Task: estimate the PET-OMat-S (machine-learned potential) result for TiTaWMo (Cmm2) (remark: without LO-TO splitting).
Answer: ω_max(Γ) 219 cm-1

Task: estimate the HISS result for TlInZnSiTe4 (I222) (+0.5% strain applied along the [100] axis) (remark: without LO-TO splitting).
Answer: ω_max(Γ) 371 cm-1

Task: estimate the PET-OMAD-S (machine-learned potential) result for SrCd2PbTeSe3 (Pm) (remark: without LO-TO splitting).
Answer: ω_max(Γ) 199 cm-1

Q: What does hybrid DFT (HSE06) give for ditungsten boride (I4/mcm) (+4.5% uniaxial deformation along [100], cell otherwise fixed) (remark: without LO-TO splitting)?
A: The ω_max(Γ) is 566 cm-1.

Q: What does DFT-PBEsol give for Cd2Hg3S3Se2 (Imm2) ((001) in-plane biaxial strain of +2.4%) (remark: without LO-TO splitting)?
A: The ω_max(Γ) is 258 cm-1.

Task: estimate the hybrid DFT (HSE06) result for Au3Cu5 (Cmmm) ((001) in-plane biaxial strain of +2.4%) (remark: without LO-TO splitting).
Answer: ω_max(Γ) 194 cm-1

Task: estimate the DFT (LDA) result for lead dioxide (I41/amd) (remark: without LO-TO splitting).
Answer: ω_max(Γ) 655 cm-1
In the lab, PbO2 (P42/mnm) shows a highest zone-centre phonon of 653 cm⁻¹ (Raman).

Q: What does PET-OMat-S (machine-learned potential) give for MnFeZn4 (P4/mmm) (-0.8% strain applied along the [100] axis) (remark: without LO-TO splitting)?
A: The ω_max(Γ) is 232 cm-1.

Task: estimate the HISS result for ScAu5 (P-62m) (remark: without LO-TO splitting).
Answer: ω_max(Γ) 203 cm-1

Task: estimate the hybrid DFT (HSE06) result for orthorhombic gadolinium scandate (+2% strain applied along the [100] axis) (remark: without LO-TO splitting).
Answer: ω_max(Γ) 658 cm-1
When unstrained GdScO3 (Pnma) is measured, the highest zone-centre phonon is 669 cm⁻¹ (single crystal, polarized Raman scattering at room temperature).

Q: What does DFT-PBEsol give for Sn2GeSiAs4 (I-42m) (remark: doubtful: it relaxed to a cell whose proportions differ from the given one's by over 8%; without LO-TO splitting)?
A: The ω_max(Γ) is 337 cm-1.

Task: estimate the PET-OMAD-S (machine-learned potential) result for MgCuZnCdSe4 (I-4) (4 GPa) (remark: without LO-TO splitting).
Answer: ω_max(Γ) 314 cm-1

Task: estimate the hybrid DFT (HSE06) result for FePt2In (P4/mmm) (remark: not the ground state; without LO-TO splitting).
Answer: ω_max(Γ) 230 cm-1

Task: estimate the rVV10 result for AuI (C2/m) (remark: without LO-TO splitting).
Answer: ω_max(Γ) 163 cm-1

Q: What does PET-MAD-S 1.6 (machine-learned potential) give for Cu2ZnSnSe3Te (Cm) ((001) in-plane biaxial strain of -1.2%) (remark: without LO-TO splitting)?
A: The ω_max(Γ) is 216 cm-1.

Q: What does r²SCAN+D3(BJ) give for CsRbLa2O4 (P-6m2) ((0001) in-plane biaxial strain of +1.5%) (remark: without LO-TO splitting)?
A: The ω_max(Γ) is 426 cm-1.

Task: estimate the DFT-PBEsol result for MgPdZn2 (P4/mmm) (remark: without LO-TO splitting).
Answer: ω_max(Γ) 293 cm-1

Task: estimate the DFT (LDA) result for Rb2CaCl2I2 (I4/mmm) (remark: without LO-TO splitting).
Answer: ω_max(Γ) 318 cm-1

Task: estimate the PET-MAD-S 1.6 (machine-learned potential) result for MgZnAl4O8 (R3m) (remark: without LO-TO splitting).
Answer: ω_max(Γ) 779 cm-1

Q: What does DFT-PBEsol give for rhombohedral BaTiO3 (R3m) (+2.4% biaxial strain in the (0001) plane) (remark: without LO-TO splitting)?
A: The ω_max(Γ) is 511 cm-1.
When unstrained BaTiO3 (R3m) is measured, the highest zone-centre phonon is 522 cm⁻¹ (single crystal, Raman scattering).

Q: What does DFT-PBEsol give for CaAg4P2 (Cmmm) (+1.6% biaxial strain in the (001) plane, other dimensions held) (remark: without LO-TO splitting)?
A: The ω_max(Γ) is 367 cm-1.

Task: estimate the DFT-PBEsol result for Mg5GaSn (P4/mmm) (remark: without LO-TO splitting).
Answer: ω_max(Γ) 268 cm-1

Task: estimate the PET-OMAD-S (machine-learned potential) result for MgYAu2Hg2 (P-3m1) (remark: without LO-TO splitting).
Answer: ω_max(Γ) 239 cm-1

Task: estimate the DFT-PBEsol result for BaW2Se6 (C2/m) (remark: without LO-TO splitting).
Answer: ω_max(Γ) 280 cm-1

Task: estimate the DFT (r2SCAN) result for LaBiSc2O6 (R3) (in the unit cell of LaBiAl2O6) (remark: without LO-TO splitting).
Answer: ω_max(Γ) 902 cm-1

Q: What does hybrid DFT (HSE06) give for In2Si2S3O3 (P1) (-2% strain applied along the [001] axis) (remark: without LO-TO splitting)?
A: The ω_max(Γ) is 890 cm-1.

Task: estimate the hybrid DFT (HSE06) result for MgVO3 (Cmcm) (-2% strain applied along the [001] axis) (remark: without LO-TO splitting).
Answer: ω_max(Γ) 1020 cm-1

Q: What does DFT-PBEsol give for Co2Fe7 (P-31m) (remark: doubtful: the cells may be in different spin or electronic states, so their differences needn't come from the stated change; without LO-TO splitting)?
A: The ω_max(Γ) is 309 cm-1.

Task: estimate the DFT-PBEsol result for CaPtAl (P4/nmm) (remark: without LO-TO splitting).
Answer: ω_max(Γ) 321 cm-1

Q: What does SevenNet-l3i5 (machine-learned potential) give for Sn3NO4F3 (R3) (remark: without LO-TO splitting)?
A: The ω_max(Γ) is 1268 cm-1.

Q: What does HISS give for NaCl-type indium arsenide ((001) in-plane biaxial strain of +1%) (remark: without LO-TO splitting)?
A: The ω_max(Γ) is 122 cm-1.
As measured, unstrained InAs (zinc blende, F-43m) has a highest zone-centre phonon of 217.3 cm⁻¹ (300 K, Raman).

Task: estimate the MACE-MPA-0 (machine-learned potential) result for CrNi4 (I4/m) (remark: without LO-TO splitting).
Answer: ω_max(Γ) 247 cm-1